Calculated properties

compound & symmetry & theory & remark & result & observed \\
\hline
Ga8 Ge1 Pt6 & R-3, no. 148 & r²SCAN & - & Bader volume averaged over Pt sites 21.3 Å3; Bader volume averaged over Ga sites 13.2 Å3; Bader volume averaged over Ge sites 14.1 Å3 & - \\
La3 Pt5 Zn6 & Pmmn, no. 59 & r²SCAN & - & ρλ along the worst axis 41.7 ×10⁻¹⁶ Ω m² & - \\
Al1 As2 Li1 O7 & C2, no. 5 & r²SCAN & - & m_e* 0.48 m0 & - \\
Te1 Ti1 Zr1 & Pnma, no. 62 & r²SCAN & - & plasma frequency ω_p 2.25 eV; r.m.s. Fermi speed 3.04 ×10⁵ m/s; product of electrical resistivity ρ and carrier mean free path λ 32.8 ×10⁻¹⁶ Ω m²; smallest principal plasma frequency 2.04 eV; largest principal plasma frequency 2.43 eV; ρ × λ (best axis) 29.5 ×10⁻¹⁶ Ω m² & - \\
Al5 Ca1 Ir2 & Immm, no. 71 & r²SCAN & - & ρλ along the worst axis 20.2 ×10⁻¹⁶ Ω m² & - \\
verneite (Na2Ca3Al2F14) & - & r²SCAN & - & average volume per atom 12.6 Å^3/atom & volume 12.85 Å³/atom (diffraction) \\
Ni2 O6 Pa1 Rb3 & C2/m, no. 12 & r2SCAN+U & - & m_e* 16.00 m0 & - \\
Ga5Bi & Cmmm & r²SCAN & - & Bader volume averaged over Ga sites 19.5 Å3; Bader volume averaged over Bi sites 28.7 Å3 & - \\
Au3 Pd1 Sr4 & Pmm2, no. 25 & r²SCAN & metallic, and in good metals electrons carry most of the heat & ratio of bulk to shear moduli (K/G) 2.16; longitudinal wave speed c_L 3.04 km/s; transverse sound velocity 1.63 km/s; Debye-averaged speed of sound 1.82 km/s; Debye temp. 176 K; κ_ph,min 0.37 W/mK & - \\
La2AgO4 & I4/mmm & r²SCAN & - & real permittivity ε′ at 633 nm 2.1; ε_2 at 633 nm 0.52 & - \\
Ba2 Li1 N4 Os1 & P21/m, no. 11 & HSE & - & calculated band gap 0.47 eV & - \\
C12H12ClNO3 & P-1, no. 2 & r2SCAN+rVV10 & - & m_e* 3.40 m0 & - \\